Calculated properties

Experimentally, LiNbO3 (R3c) has a shear modulus of 68 GPa, a Young's modulus of 170 GPa, a C11 of 203 GPa (single crystal), a C12 of 53 GPa (single crystal), a C13 of 75 GPa (single crystal, constant field) and a C33 of 245 GPa (single crystal).
Task: estimate the PET-OMAD-S (machine-learned potential) result for ferroelectric LiNbO3 (R3c).
Answer: shear modulus (Hill average) 68.30 GPa, Young's modulus (Hill average) 169.8 GPa, elastic constant C11 199.9 GPa, elastic constant C12 48.20 GPa, elastic constant C13 68.80 GPa and elastic constant C33 224.9 GPa

In experiments on BaFCl (P4/nmm) at ambient pressure, the C11 is 71.9 GPa (sound velocities), the C12 is 28.2 GPa (sound velocities) and the C13 is 31.9 GPa (sound velocities).
Task: estimate the PBEsol result for matlockite-type BaFCl (external pressure of 3 GPa).
Answer: shear modulus (Hill average) 23.24 GPa, Young's modulus (Hill average) 62.01 GPa, elastic constant C11 93.82 GPa, elastic constant C12 40.48 GPa and elastic constant C13 51.49 GPa

Task: estimate the LDA result for Be3ZnSe4 (P-43m).
Answer: shear modulus (Hill average) 47.20 GPa, Young's modulus (Hill average) 118.5 GPa, highest zone-centre vibration of the computed cell 565.3 cm⁻¹, energy of mixing from ZnSe and BeSe in the F-43m structure 22.23 meV/atom, Poisson's ratio (Hill average) 0.255 and longitudinal speed of sound in a polycrystal 5.487 km/s

Task: estimate the PET-MAD-S 1.6 (machine-learned potential) result for LuScInN3 (I4mm).
Answer: shear modulus (Hill average) 130.6 GPa, Young's modulus (Hill average) 315.3 GPa, elastic constant C11 366.9 GPa, elastic constant C12 63.06 GPa, elastic constant C13 107.8 GPa and elastic constant C33 322.0 GPa

Task: estimate the PET-OMat-S (machine-learned potential) result for HfMoC (P3m1).
Answer: shear modulus (Hill average) 82.67 GPa, Young's modulus (Hill average) 217.7 GPa, elastic constant C11 360.7 GPa, elastic constant C12 106.4 GPa, elastic constant C13 124.4 GPa and elastic constant C33 348.5 GPa

Task: estimate the PBE result for ordered Na0.25Li0.75H (Pm-3m).
Answer: shear modulus (Hill average) 31.80 GPa, Young's modulus (Hill average) 71.52 GPa, highest zone-centre vibration of the computed cell 1135 cm⁻¹, energy of mixing from LiH and NaH in the Fm-3m structure 59.67 meV/atom, Poisson's ratio (Hill average) 0.125 and longitudinal speed of sound in a polycrystal 8.563 km/s

Q: What does PBE give for HgZn2Se2Te (P3m1)?
A: The shear modulus (Hill average) is 19.81 GPa, the Young's modulus (Hill average) is 52.04 GPa, the elastic constant C11 is 75.24 GPa, the elastic constant C12 is 32.14 GPa, the elastic constant C13 is 29.10 GPa and the elastic constant C33 is 88.58 GPa.

Task: estimate the MACE-MPA-0 (machine-learned potential) result for MoRhCo2 (P4/mmm).
Answer: shear modulus (Hill average) 134.4 GPa, Young's modulus (Hill average) 341.1 GPa, elastic constant C11 378.4 GPa, elastic constant C12 168.6 GPa, elastic constant C13 177.6 GPa and elastic constant C33 407.1 GPa

Q: What does PET-OMAD-S (machine-learned potential) give for CsCl-type AlIr?
A: The shear modulus (Hill average) is 113.7 GPa, the Young's modulus (Hill average) is 292.3 GPa, the elastic constant C11 is 349.7 GPa, the elastic constant C12 is 165.8 GPa, the elastic constant C44 is 131.0 GPa and the Poisson's ratio (Hill average) is 0.285.

When AgI (wurtzite, P63mc) is measured, the shear modulus is 4.39 GPa (298 K, Hill average of measured single-crystal constants, ultrasonic pulse). When AgI (β, P63mc) is measured, the Young's modulus is 12 GPa.
Task: estimate the PBEsol result for rocksalt AgI.
Answer: shear modulus (Hill average) 13.98 GPa, Young's modulus (Hill average) 38.16 GPa, elastic constant C11 73.90 GPa, elastic constant C12 33.51 GPa and elastic constant C44 10.89 GPa

Task: estimate the PBEsol result for NaSbTe2 (R-3m).
Answer: shear modulus (Hill average) 17.44 GPa, Young's modulus (Hill average) 44.06 GPa, elastic constant C11 63.21 GPa, elastic constant C12 17.89 GPa and elastic constant C13 20.28 GPa

Task: estimate the PBEsol result for YInN2 (P3m1).
Answer: shear modulus (Hill average) 34.91 GPa, Young's modulus (Hill average) 94.94 GPa, elastic constant C11 191.9 GPa, elastic constant C12 108.8 GPa and elastic constant C13 99.82 GPa

Q: What does PBEsol give for zincblende BeS (F-43m) (+3% axial strain in the [111] direction)?
A: The shear modulus (Hill average) is 64.51 GPa, the Young's modulus (Hill average) is 156.2 GPa, the energy relative to the unstrained cell is 7.105 meV/atom, the uniaxial stress, positive in tension is 5.539 GPa and the Poisson's ratio (Hill average) is 0.210.

Task: estimate the MACE-MPA-0 (machine-learned potential) result for Ta2VN3 (P-6).
Answer: shear modulus (Hill average) 68.28 GPa, Young's modulus (Hill average) 187.4 GPa, elastic constant C11 330.2 GPa, elastic constant C12 248.1 GPa, elastic constant C13 150.3 GPa and elastic constant C33 437.9 GPa

Task: estimate the PET-OMAD-S (machine-learned potential) result for ordered Ti0.5Hf0.5C (P4/mmm).
Answer: shear modulus (Hill average) 159.7 GPa, Young's modulus (Hill average) 394.5 GPa, elastic constant C11 456.1 GPa, elastic constant C12 183.9 GPa, elastic constant C13 105.0 GPa and elastic constant C33 532.4 GPa

Task: estimate the PBEsol result for KAsF6 (R-3m).
Answer: shear modulus (Hill average) 7.86 GPa, Young's modulus (Hill average) 20.64 GPa, elastic constant C11 30.50 GPa, elastic constant C12 15.92 GPa and elastic constant C13 8.85 GPa